{"formula": "BaTiO2S", "sg": "P4/mmm", "case": "P = 7.5 GPa", "xc": "DFT (PBEsol)", "calculated bandgap energy [eV]": 0.4}
{"formula": "rhombohedral cesium germanium bromide", "case": "ε_biax = +1% in the (0001) plane", "xc": "DFT (PBE)", "calculated bandgap energy [eV]": 1.5}
{"formula": "Hf2NbO6", "sg": "P-3m1", "case": "-0.75% uniaxial strain along [1-100]", "xc": "RPBE", "calculated bandgap energy [eV]": 0.0}
{"formula": "SiO2 (silica)", "sg": "C2/m", "xc": "HSE06@PBE", "calculated bandgap energy [eV]": 7.3, "expt.": "SiO2 (phase not stated): band gap 9.0 eV (300 K)"}
{"formula": "orthorhombic nickel monosilicide", "sg": "Pnma", "case": "ε_biax = -3% in the (001) plane", "xc": "DFT-LDA", "calculated bandgap energy [eV]": 0.0, "expt.": "unstrained NiSi (Pnma): band gap 0 eV (metallic, no gap)"}
{"formula": "MnZnSe2", "sg": "P-6m2", "xc": "DFT (PBEsol)", "calculated bandgap energy [eV]": 0.0}
{"formula": "M'-yttrium tantalate", "case": "P = 2.5 GPa", "xc": "PBE0@PBE", "calculated bandgap energy [eV]": 6.6, "expt.": "YTaO4 (P2/c): optical gap 5.1 eV (at an unstated temperature, from absorption and luminescence, on a powder)"}
{"formula": "InGaAl2P4", "sg": "Pmm2", "xc": "r2SCAN meta-GGA", "calculated bandgap energy [eV]": 1.8}
{"formula": "Al3GaO6", "sg": "R3", "case": "(0001) in-plane biaxial strain of +2%, no out-of-plane cell relaxation", "xc": "DFT (PBEsol)", "calculated bandgap energy [eV]": 4.3, "expt.": "Al3GaO6 (alloy, R-3c): band gap 7.88 eV (film, XPS energy-loss onset)"}
{"formula": "beta-lutetium pyrosilicate", "case": "(001) in-plane biaxial strain of +3%, no out-of-plane cell relaxation", "xc": "HSE06@PBE", "calculated bandgap energy [eV]": 6.2, "expt.": "unstrained Lu2Si2O7 (C2/m): optical gap 7.15 eV (10 K, exciton peak in synchrotron VUV luminescence excitation)"}
{"formula": "As2S3", "case": "sheet, -1% uniaxial strain in its plane, at right angles to a shortest lattice vector", "xc": "HSE06@PBE", "calculated bandgap energy [eV]": 3.1}
{"formula": "WO3", "sg": "Pbca", "case": "-1% uniaxial strain along [001]", "xc": "DFT (PBE)", "calculated bandgap energy [eV]": 1.4, "expt.": "unstrained WO3 (P21/c): band gap 2.72 eV"}